DFT results

CsKMg2Sb2 in P4mm was studied in DFT-PBEsol, where its volume equals 34 Å³ per atom.
Within DFT-PBEsol, Sc4Rh2AuCu in R-3m is found to have a volume of 17 Å³ per atom.
In the lab, LiInS2 (Pna21) shows a volume of 22.43 Å³/atom (diffraction). Within PET-OMat-S (machine-learned potential), orthorhombic lithium thioindate is found to have a volume of 23 Å³ per atom.
Within DFT-PBEsol, MoMn2Al in P4/mmm is found to have a volume of 12 Å³ per atom.
Within DFT-r2SCAN, LaYO3 in P-6m2 is found to have a volume of 21 Å³ per atom.
CaCu4Zn2 in I4/mmm was studied in DFT-PBEsol, where its volume equals 14 Å³ per atom.
When SnO2 (P42/mnm) is measured, the volume is 11.92 Å³/atom (diffraction). rutile tin dioxide in P4_2/mnm was studied in DFT-PBEsol, where its volume equals 12 Å³ per atom.
Within DFT-r2SCAN, ScBiO4 in P2/c is found to have a volume of 13 Å³ per atom.
Within DFT-PBEsol, Ca4Mg6Zn3In in P1 is found to have a volume of 24 Å³ per atom.
Within DFT-r2SCAN, Zn2Cd3HgS4Se2 in P1 is found to have a volume of 25 Å³ per atom.
Within DFT-r2SCAN, Fe4RhPd4 in I4/mmm is found to have a volume of 14 Å³ per atom.
Within DFT-r2SCAN, Ba3LaY3O9 in R3 is found to have a volume of 18 Å³ per atom.